Computed values

At the PBEsol level, Ti2CuAl (space group Cmmm) shows an E_f of -0.24 eV atom⁻¹.
At the HSE03 level, substitutional N (N_C) in a sheet of carbon (1 in 32) shows a work function Φ of 3.46 eV.
According to PBEsol+D3(BJ), a sheet of 2H-SnS2 (space group P-3m1) (4 layers) has a VBM depth below vacuum of 6.61 eV. Experiment gives SnS2 (P-3m1) an ionisation energy of 6.44 eV (single crystal, 300 K, slight surface contamination, possible band bending, XPS).
At the PBE level, In substituting for Ge (site 4 of 8) in Ge4Si3 (space group Cm) (1 in 24) shows a substitution energy of 0.90 eV.
According to HSE06, a (10-10) film of ZnSe (about 10 Å thick, with Te for the outermost Se) has a calculated VBM–CBM gap of 2.09 eV.
At the PBEsol level, a neutral Zr vacancy in rock-salt ZrN (space group Fm-3m) (32-atom cell, N-rich) shows an E_f of -0.30 eV.
At the LDA level, FeCo (space group Pm-3m) (remark: doubtful) shows an average DOS within approximately ±0.4 eV of the Fermi level of 0.915 states/eV per atom and an electron spin polarization in an energy window around EF of -52.66 %.
At the SCC-DFTB (tight binding) level, hcp metallic silver(0001) surface (space group P6_3/mmc) (7.2 Å film) shows a γ_surf of 1.11 J/m^2. Experiment gives Ag (Fm-3m) a mean surface energy of 1.14 J/m² (crystal-vapour).
At the PBE level, Mo3CrN4(10-10) surface (space group P-3m1) (4.9 Å film) (remark: doubtful) shows an average nearest-neighbour interatomic distance of 2.044 Å, a film thickness t from the outermost nuclear positions of 4.135 Å and a shortest interatomic distance of 1.927 Å.
According to r2SCAN, In substituting for Sn in alpha-PbO2-type SnO2 (space group Pbcn) (1 in 8) has a calculated max. energy gap near EF of 2.002 eV and a calculated energy of the lowest unoccupied state relative to the highest occupied state of 0.000 eV. Experimentally, SnO2 (Pbcn) has a band gap of 3.74 eV (film, optical transmission).
According to PBE, Mn substituting for Cr in NbCrP (space group Pnma) (1 in 8) has a substitution energy of -0.40 eV.
According to PBEsol, the (100) surface of TiSiO4 (space group C2/m) (4.4 Å film) has a calculated VBM–CBM gap of 1.73 eV.
At the PBEsol level, CuGaAl(110) surface (space group F-43m) (6.1 Å film) shows an average nearest-neighbour interatomic distance of 2.488 Å, a film thickness t from the outermost nuclear positions of 4.152 Å and a shortest interatomic distance of 2.478 Å.
At the AM05 level, ZrTiV2Si8 (space group C222) shows a volume of 13.6 Å³ per atom.
According to PBE, a neutral S vacancy defect (v_S) (site 3 of 3) in Cd6S3SeTe2 (space group P3m1) (36-atom cell) has a mean outward relaxation of the nearest neighbours around the defect of 0.050 Å and a maximum host-atom displacement of 0.801 Å.
According to LDA, Ta3MoSe8 (space group Cm) has an average DOS within approximately ±0.4 eV of the Fermi level of 0.602 states/eV per atom.
At the MACE-MPA-0 (machine-learned potential) level, ordered Hf0.5Ti0.5N(010) surface (space group Pmmn) (4.4 Å film) shows a γ_surf of 1.37 J/m^2.
At the LDA level, KCu4S3 (space group P4/mmm) shows an average DOS within approximately ±0.4 eV of the Fermi level of 0.506 states/eV per atom.
At the r2SCAN level, PbCdSSe(11-20) surface (space group R3m) (8.5 Å film) shows a VBM depth below vacuum of 5.50 eV.
At the WC level, Be3ZnS2Se2(11-20) surface (space group R3m) (7.2 Å film) (remark: doubtful: it includes the strain energy of another functional's geometry) shows a γ_surf of 0.54 J/m^2.
According to rev-vdW-DF2, a nanosheet of boron monophosphide (space group P6_3/mmc) (2 layers) has a softest optical mode frequency at q = 0 (negative if unstable) of 36.30 1/cm.
At the MACE-MPA-0 (machine-learned potential) level, Sc3Ga5BAl3N12 (space group P31m) shows a Voigt–Reuss–Hill shear modulus of 54.96 GPa, a VRH-averaged elastic modulus E of 147.6 GPa, a maximum zone-centre vibrational frequency of the computational cell of 745.8 1/cm, a formation energy referenced to the P3m1 phases of ScGa2AlN4 and ScB2AlN4 of -0.299 meV atom⁻¹, a VRH Poisson's ratio of 0.342 and a polycrystalline longitudinal sound velocity of 7.154 km s⁻¹.
According to PBE, a neutral Al vacancy defect (v_Al) (next to 6 Al, 4 Pt and 4 Ru) in Ru2Pt2NiAl5 (space group P4mm) (40-atom cell) has an average DOS within approximately ±0.4 eV of the Fermi level of 0.497 states/eV per atom.
According to PBE, ScGaAl2SiO8 (space group Cm) has an avg. distance from Ga to its 4 NNs of 1.967 Å and an avg. distance from Sc to its 4 NNs of 1.959 Å.
According to PBE, elemental silicon(001) surface (space group C2/m) (4.7 Å film, hydrogen-capped) has a slab thickness between the outermost non-H nuclei of 4.352 Å and a shortest distance between non-H atoms of 2.340 Å.
At the PBE level, the (100) surface of Li3PS4 (space group I-42m) (8.4 Å film) shows an EA of 3.85 eV.
At the PET-OMAD-S (machine-learned potential) level, ordered Sn0.5Ge0.25Si0.25 (space group R3m) (remark: without LO-TO splitting) shows a highest-frequency Γ mode without LO–TO splitting of 330 1/cm.
According to PBE+U, the (111) surface of Cu2O (space group Pn-3m) (9.9 Å film) has an EA of 4.23 eV. As measured, Cu2O (Pn-3m) has an electron affinity of 3.1 eV (approximate value).
According to RPBE, a substitutional In impurity at the Pd site (In_Pd) in Ir2Pd (space group I4/mmm) (under -0.8% of biaxial strain in the (001) plane, 20% In) has an average DOS within approximately ±0.4 eV of the Fermi level of 1.084 states/eV per atom.
At the PBEsol level, LaCu2 (space group P6/mmm) shows an average DOS within approximately ±0.2 eV of the Fermi level of 0.598 states/eV per atom and an average Fermi velocity of 5.511 10⁵ m/s.
At the HSEsol level, TiSiC2(11-20) surface (space group P3m1) (9.7 Å film) shows a VBM depth below vacuum of 4.70 eV.
According to LDA, Hf substituting for Zr in ZrSiS (space group P4/nmm) (under -2.4% of biaxial strain in the (001) plane, 1 in 8) (remark: doubtful: it includes the strain energy of another functional's geometry) has a substitution energy of 0.25 eV.